{"formula": "BaSrHf₂O₆", "sg": "P4/mmm", "case": "(001)-plane biaxial strain: -0.8%", "xc": "DFT (PBE)", "theoretical smallest direct gap [eV]": 3.882}
{"formula": "SnSi7C8", "sg": "P3m1", "case": "-3% uniaxial strain along [0001], other dimensions held", "xc": "DFT (PBEsol)", "mean distance to the nearest neighbour [Å]": 1.863, "shortest distance from Si to its first shell of neighbours [Å]": 1.817, "longest distance from Si to its first shell of neighbours [Å]": 1.903}
{"formula": "Mn₂BiCl", "sg": "P3m1", "xc": "AM05", "largest spin moment on one atom [μB]": 4.090}
{"formula": "cubic LaAlO₃", "sg": "Pm3̄m", "xc": "GW (G0W0@PBE)", "theoretical smallest direct gap [eV]": 4.918, "experiment": "LaAlO3 (R-3c): band gap 5.6 eV (single crystal, optical measurement)"}
{"formula": "KScCd₂F₈", "sg": "Cm", "xc": "HSE06 hybrid DFT", "theoretical smallest direct gap [eV]": 5.713}
{"formula": "Bi2O2Se", "sg": "I4/mmm", "case": "at 4.5 GPa", "xc": "HSE06@PBE", "theoretical smallest direct gap [eV]": 2.199}
{"formula": "rock-salt ScN", "sg": "Fm3̄m", "xc": "DFT (PBEsol)", "remark": "without LO-TO splitting", "highest zone-center phonon [cm⁻¹]": 310, "experiment": "ScN (Fm-3m): highest zone-centre phonon 340.7 cm⁻¹ (film, spectroscopic ellipsometry)"}
{"formula": "ThAu", "sg": "Cmcm", "case": "(001)-plane biaxial strain: +1.5%", "xc": "DFT (PBEsol)", "density of states within about 0.2 eV of the Fermi level [states/eV per atom]": 1.051, "mean Fermi velocity [10⁵ m/s]": 3.446, "energy relative to the unstrained cell [meV/atom]": 3.703, "mean in-plane stress, positive in tension [GPa]": 1.575}